DFT results

LDA predicts that monoclinic C5H5NO3S (P2_1/c) (external pressure of 4 GPa) (remark: doubtful) has a directionally averaged hole effective mass (harmonic mean) of 6.316 m_0.
RPA@r²SCAN gives tetragonal Rh3 Ru5 (I-4m2) a formation energy from the elements of 0.06 eV/atom.
r²SCAN gives trigonal Al5 As4 In1 P2 (P3m1) (+2% axial strain in the [1-100] direction) a CBM effective mass of 0.34 m_0.
HSE12s gives CuAu2Sn4 (R-3m) a density of electronic states g(E) within roughly 0.2 eV on either side of the Fermi level of 0.364 states/eV per atom.
HSE06 predicts that orthorhombic ordered In0.2Ga0.8Sb (Imm2) has a calculated E_gap of 0.59 eV.
rSCAN gives Ba2HfOS3 (Immm) (remark: doubtful: it includes the strain energy of another functional's geometry) a formation energy from the elements of -2.58 eV/atom.
GGA-PBEsol predicts that trigonal Ac1 Cu1 O6 Te1 (P312) (remark: doubtful) has a directionally averaged hole effective mass (harmonic mean) of 4.478 m_0.
GGA-PBEsol predicts that Cr2Ru3Sn (P4/mmm) has a min. optical phonon freq. at Γ (imag. as negative) of 68.13 cm^-1.
r²SCAN+rVV10 predicts that orthorhombic Nb2 Re1 Se8 W1 (Pmm2) has a magnetic moment of 0.14 μ_B/atom.
AM05 predicts that orthorhombic Mo3 Nb2 Ti1 (Cmmm) (biaxial ε∥ = -0.75%, (010) plane) has a density of electronic states g(E) within roughly 0.2 eV on either side of the Fermi level of 1.037 states/eV per atom.
HSE06 gives tetragonal Al1 Cd1 Mg6 (P4/mmm) (keeping the Mg6InAl lattice) a calculated E_gap of 0.00 eV.
GGA-PBEsol gives Mn8Ga (I4/mmm) a mean atomic volume of 10.7 Å³/atom.
MS0 gives tetragonal Co1 Ru4 Zr5 (P4/mmm) (external pressure of 6 GPa) a calculated E_gap of 0.00 eV.
HSE06+BSE gives triclinic Ba4 Br2 Cl1 I1 N4 Si2 (P1) (keeping the Ba4C2N4Br2ICl lattice) an Eb^exc of the direct-exciton ground state of 1.334 eV.
TM predicts that Pd6Au5In (P2/m) (remark: doubtful: the average over energy may be far from the value at the Fermi level itself, and can even change the other way) has a density of electronic states g(E) within roughly 0.4 eV on either side of the Fermi level of 0.499 states/eV per atom.
GGA-PBEsol predicts that AgBGe4N4 (P-43m) (remark: without LO-TO splitting) has a highest-frequency Γ mode without LO–TO splitting of 1040 cm^-1.
TPSS predicts that tetragonal Ta1 Ti3 (I4/mmm) has a density of electronic states g(E) within roughly 0.2 eV on either side of the Fermi level of 1.544 states/eV per atom and a mean carrier speed at the Fermi energy of 3.063 10⁵ m/s.
Experimentally, unstrained NbB (Cmcm) has a volume of 11.39 Å³/atom (diffraction). GGA-PBEsol gives CrB-type niobium monoboride (-2% axial strain in the [100] direction) a mean atomic volume of 11.1 Å³/atom.
GLLB-SC gives monoclinic Al7 As6 Ga1 P2 (Pm) (biaxial ε∥ = +2%, (100) plane) a directionally averaged hole effective mass (harmonic mean) of 0.308 m_0.
PBEsol+SOC predicts that orthorhombic Co5 Nb1 (Cmmm) (ferromagnetic order) has a magnetic moment of 0.76 μ_B/atom.
r²SCAN+rVV10 predicts that monoclinic As1 Ga2 In2 P3 (Pm) (biaxial ε∥ = +0.75%, (001) plane) has a mean atomic volume of 23.6 Å³/atom.
GGA-PBEsol predicts that cubic Fe4 Ir1 Ti1 (F-43m) (+1.2% axial strain in the [001] direction) has a strain energy Es of 1.118 meV atom⁻¹ and a σ (uniaxial, tension positive) of 2.656 GPa.
In experiments on unstrained Si4 Zr5 (P41212), the density is 5.682 g/cm³ (X-ray). r²SCAN predicts that rhombohedral Si4 Zr5 (R-3m) (biaxial ε∥ = +2.25%, (0001) plane) has a cell length a of 4.050 Å, a length of lattice vector c of 38.98 Å, a volumetric mass density of 5.114 g/cc, a mean NN distance of 2.673 Å, a minimum distance from Si to its nearest neighbors of 2.615 Å and a longest Si–neighbour distance in the first coordination sphere of 2.778 Å.
r²SCAN predicts that triclinic Bi2 Cs1 O5 Rb1 (P1) (remark: doubtful: it includes the strain energy of another functional's geometry) has a formation energy from the elements of -1.31 eV/atom.
GGA-PBEsol predicts that orthorhombic Mo13 Nb3 (Amm2) has a min. optical phonon freq. at Γ (imag. as negative) of 110.8 cm^-1.
GGA-PBEsol gives U2Fe3Al (P63/mmc) (remark: doubtful) a bulk elastic modulus of 167 GPa.
PET-OMat-S (machine-learned potential) gives MnNi10 (C2/m) (remark: without LO-TO splitting) a highest-frequency Γ mode without LO–TO splitting of 276 cm^-1.
HSE06 gives monoclinic Ag1 Al1 Cd2 Se4 (Cm) (-1.5% axial strain in the [100] direction) a calculated E_gap of 1.26 eV.
LDA gives tetragonal Ta5 Te2 (I4/mmm) a mean atomic volume of 20.1 Å³/atom.
rSCAN gives cubic Cd3 Pb1 S4 (Pm-3m) a density of electronic states g(E) within roughly 0.2 eV on either side of the Fermi level of 0.108 states/eV per atom.
GGA-PBEsol gives rhombohedral Cu2 Ni1 Ru5 (R-3m) a density of electronic states g(E) within roughly 0.2 eV on either side of the Fermi level of 1.255 states/eV per atom, a spin polarization ratio near the Fermi energy of 8.59 % and a highest spin moment of any atom of 0.610 μ_B.
PET-MAD-S 1.6 (machine-learned potential) gives trigonal Ag2 Na1 Rb1 Te2 (P-3m1) a mean atomic volume of 29.9 Å³/atom.